Computed values

- N2H8MoCl6 (space group I4/mmm, #139): r2SCAN+rVV10 ρ 2.43 g/cm^3, energy relative to competing phases -33 meV/atom, energy of cohesion 3.35 eV atom⁻¹
- NiAgF3 (space group R-3, #148), start: HSE06: DFT (HSE06) HSE06 band gap before the G0W0 quasiparticle correction 3.50 eV
- RhPdTe2I2 (space group C2/m, #12): the learned potential PET-MAD, at its own relaxed structure and not DFT's equilibrium volume predicted by a machine-learned interatomic potential 31.47 Å³/atom, formation energy of the structure optimised solely with a machine-learnt potential -0.406 eV atom⁻¹, energy above hull after MLIP-only relaxation 15 meV/atom
- InBiO3 (space group R3c, #161): r2SCANh computed smallest direct band-gap energy Eg,dir 4.47 eV, ρ 8.55 g/cm^3, energy relative to competing phases 36 meV/atom
- KGeO5P (space group Pna21, #33): HSEsol ΔEf -2.23 eV atom⁻¹
- Ni2CoV (space group I4/mmm, #139), spin-restricted: r²SCAN G 110 GPa, Young's modulus of elasticity 289 GPa
- Cs2TeO4 (space group P-3m1): PBE ΔEf -1.39 eV atom⁻¹
- ZrCl3 (space group Pnna, #52): r2SCAN+rVV10 total magnetic moment per atom 0.25 μB/atom
- K9V2P4F5 (space group Cm): r²SCAN (remark: the magnetic order is undecided) maximum local moment m_max 1.13 μB, magnetic polarization J 0.05 T, abs(P(EF)) 100 %, FM stabilisation energy against the most favourable competing order 0.0 meV per magnetic atom
- wadsleyite (Mg2SiO4) (space group Imma, #74): r²SCAN cell volume per atom 9.6 Å³/atom [observed: volume 9.61 Å³/atom (diffraction)]
- LiIO4 (space group P2/c, #13): r²SCAN ρ 4.90 g/cm^3, energy relative to competing phases 112 meV/atom, energy of cohesion 3.09 eV atom⁻¹
- Au4CsSb2 (space group Pbam, #55): r2SCAN+rVV10 ΔEf -0.20 eV atom⁻¹
- AgFeSe2 (space group Pna21): r2SCAN+rVV10 energy of the lowest non-altermagnetic order relative to the lowest altermagnetic order 85.9 meV per magnetic atom, average altermagnetic (AM) splitting of opposite-spin bands 0.015 eV, maximum altermagnetic spin splitting 0.15 eV
- Ta4Pa4N11 (space group Pm, #6): r²SCAN total magnetic moment per atom 0.00 μB/atom
- PtRb2As2 (space group Cmcm, #63): mBJ computed difference between the lowest direct gap and the fundamental band gap in mBJ 0.07 eV
- Bi2Ge5As2Te11 (space group R3m, #160): HSE06 computed smallest direct band-gap energy Eg,dir 0.54 eV
- BiLuO3 (space group Pnma, #62): r2SCAN+rVV10 cell volume per atom 13.5 Å³/atom
- GaNi3ScPu (space group P-3m1, #164): PBE computed VBM–CBM gap 0.00 eV
- SrY2TiO6 (space group P21): r²SCAN ΔEf -3.58 eV atom⁻¹
- ZnCs4SbCl3 (space group P3m1, #156): HSE06 computed smallest direct band-gap energy Eg,dir 1.23 eV
- K2HgN4O12 (space group P-421c, #114), spin-restricted: r2SCANh computed smallest direct band-gap energy Eg,dir 4.72 eV, ρ 2.64 g/cm^3
- PtLaKO3 (space group Pmmn, #59): r²SCAN ρ 7.16 g/cm^3, energy relative to competing phases 179 meV/atom, energy of cohesion 5.17 eV atom⁻¹
- K4TiMn2As4 (space group I-42m), transition: Néel: r2SCAN+rVV10 fit to orders, Monte Carlo Néel point from a spin-model fit to magnetic orders 131 K
- stibivanite (VSb2O5) (space group C2/c): r2SCAN+U+rVV10 computed VBM–CBM gap 2.10 eV
- Mn3Li2F12 (space group R-3, #148): r2SCAN+U (remark: the magnetic order is undecided) maximum local moment m_max 4.10 μB, magnetic polarization J 0.70 T, FM stabilisation energy against the most favourable competing order 0.0 meV per magnetic atom
- Fe3Rb5Cl12 (space group P1, #1): r2SCAN+U+rVV10 ρ 2.88 g/cm^3
- FeBa3S5 (space group P-6, #174): r2SCAN+rVV10 ΔEf -1.75 eV atom⁻¹
- AlNi2Mn3 (space group P4/mmm, #123): r²SCAN ρ 6.63 g/cm^3, energy relative to competing phases 29 meV/atom, energy of cohesion 4.07 eV atom⁻¹, density of states at the Fermi level 0.59 per eV per atom
- HgCs2Se2 (space group Pbam, #55): r2SCAN+rVV10 ΔEf -1.05 eV atom⁻¹
- Ca3Mn2N2F4 (space group Pmmn): r²SCAN total magnetic moment per atom 0.00 μB/atom
- MgK2Ge4 (space group F-43m, #216): r²SCAN ΔEf -0.15 eV atom⁻¹
- UO3 (space group P212121): r2SCAN+rVV10 cell volume per atom 13.2 Å³/atom [observed: UO3 (Pm-3m): volume 18.06 Å³/atom (diffraction)]